compound; symmetry; method; min ω_opt(Γ) (r2SCAN, < 0 if imaginary) [cm^-1]; highest optical phonon frequency at the Gamma point calculated with r2SCAN without LO/TO splitting [cm^-1]; ω_min at cell-doubling q-points (r2SCAN, negative if imaginary) [cm^-1]; frequency of the leading phonon instability in r²SCAN (negative, 0 if no mode is unstable) [cm^-1]; ω_max (r2SCAN) [cm^-1]; r²SCAN mean phonon frequency [cm^-1]; measured
K2CaGe2Te2O12; P-3; r²SCAN+rVV10, harmonic; 62; 735; 29; 0; 738; 388; -
BN; Immm; r²SCAN+D4, harmonic; 186; 1527; 113; 0; 1636; 826; BN (hexagonal, AA' stacking, P63/mmc): highest zone-centre phonon 1367 cm⁻¹ (infrared spectroscopy)